DFT-r2SCAN gives BaZnO2 (barium zinc oxide) (P3_121) (+1% uniaxial strain along [0001]) a V/N of 17 Å³/atom. In the lab, unstrained BaZnO2 (P3121) shows a volume of 16.84 Å³/atom (diffraction). DFT-PBEsol predicts that PbZn2O3 (Immm) (at 2.5 GPa) (remark: doubtful) has a hole effective mass (harmonic mean over directions) of 0.855 m_0. DFT-r2SCAN gives Sc4Ag2PdAl (R-3m) an elastic stiffness constant C33 of 170.4 GPa, an elastic stiffness constant C44 of 34.76 GPa, a Poisson's ratio (Voigt–Reuss–Hill average) of 0.330, a speed of sound (longitudinal, polycrystalline) of 4.993 km/s, a shear sound speed (polycrystalline) of 2.515 km/s and a θ_D from elastic constants of 312.9 K. DFT-r2SCAN gives Pb2SnNb3O9 (Cmmm) (+3.38% shear strain between [100] and [001]) a mean distance to the closest neighbouring atom of 2.186 angstrom, a min. Sn–1NN distance of 2.834 angstrom and a maximum distance from Sn to its first-shell neighbors of 2.900 angstrom. DFT-PBEsol predicts that CaCdV2O7 (C2) has a calculated direct band gap of 2.951 eV. DFT-r2SCAN gives Be8CoIrAl2 (P-4m2) (-0.5% uniaxial strain along [100]) a hole effective mass (harmonic mean over directions) of 0.296 m_0, a ΔE vs. the undeformed cell of 0.303 meV atom⁻¹ and a uniaxial tensile stress (negative in compression) of -2.038 GPa. DFT-HSE06 gives CsSbF4 (C2) (on the lattice of CsAsF4) a calculated direct band gap of 5.625 eV. DFT-HSE06 gives Ge7C (Pm) a N(E) within ~0.2 eV of E_F of 0.046 states/eV per atom. DFT-r2SCAN gives LuScGa2O6 (P-3) a V/N of 11 Å³/atom. DFT-PBEsol predicts that Sc4PtZnAlGa (R3m) has a N(E) within ~0.2 eV of E_F of 0.542 states/eV per atom. r2SCAN+D3(BJ) predicts that CTe2 (carbon ditelluride) (Pbcn) (remark: doubtful) has an electron effective mass of 0.70 m_0. MACE-MPA-0 (machine-learned potential) predicts that Sc3In3SnSe8 (R-3m) has a V/N of 28 Å³/atom. DFT-HSE06 predicts that V4FeAl2O (P-3m1) (remark: doubtful: it includes the strain energy of another functional's geometry) has a heat of formation of -0.4 eV per atom. PET-OMat-S (machine-learned potential) predicts that Sr2PdAl (R3m) has a lowest Γ-point phonon frequency excluding acoustic modes (imaginary reported as negative) of 73.45 cm^-1. DFT-r2SCAN gives InScN2 (P-6m2) a ΔE relative to the P-3m1 ordered structure (50% unlike pairs) of 27.08 meV atom⁻¹. DFT-PBEsol predicts that TiCoFe4 (F-43m) has a V/N of 12 Å³/atom. DFT-r2SCAN predicts that MgV2O4 (I4_1/amd) (at 2.5 GPa) has an a-axis length of 5.833 angstrom, a c-axis length of 8.544 angstrom, a volumetric mass density of 4.345 g cm⁻³, a mean distance to the closest neighbouring atom of 1.956 angstrom, a min. O–1NN distance of 1.939 angstrom and a maximum distance from O to its first-shell neighbors of 2.043 angstrom. Experimentally, MgV2O4 (magnesiocoulsonite, spinel, Fd-3m) at ambient pressure has a density of 4.31 g/cm³ (natural mineral). rev-vdW-DF2 predicts that Sn2SBr2 (R-3m) (remark: without LO-TO splitting) has a highest-frequency Γ mode without LO–TO splitting of 206 cm^-1. DFT-HSE06 predicts that K2Ag2CuPdS4 (Cm) (remark: doubtful: the cell's symmetry or starting geometry may have kept it from a lower structure) has a N(E) within ~0.2 eV of E_F of 0.234 states/eV per atom. mBEEF predicts that CaRhFeAsP (Imm2) has a heat of formation of -0.8 eV per atom. SCAN+rVV10 predicts that Cu2ZnSnS4 (copper zinc tin sulphide) (Pmn2_1) (remark: doubtful: it includes the strain energy of another functional's geometry) has a heat of formation of -0.6 eV per atom. In the lab, Cu2ZnSnS4 (I-4) shows a formation enthalpy of -467.6 kJ/mol, or -0.6058 eV/atom. DFT-PBEsol predicts that HgSnAs2 (Cm) (remark: doubtful: it relaxed to a cell whose proportions differ from the given one's by over 8%) has a heat of formation of 0.0 eV per atom. DFT-HSE06 predicts that Ca3Al3Sn2TaO14 (P321) has a heat of formation of -2.7 eV per atom. DFT-HSE06 gives Cu3Si (tricopper silicide) (Fm-3m) (on the lattice of Fe3Si) a N(E) within ~0.2 eV of E_F of 0.179 states/eV per atom, an average band velocity magnitude at E_F of 13.58 10⁵ m/s, a Hill-averaged shear modulus G_H of 35.54 GPa, an E_Hill of 98.99 GPa, an elastic stiffness constant C11 of 158.9 GPa and an elastic stiffness constant C12 of 151.0 GPa.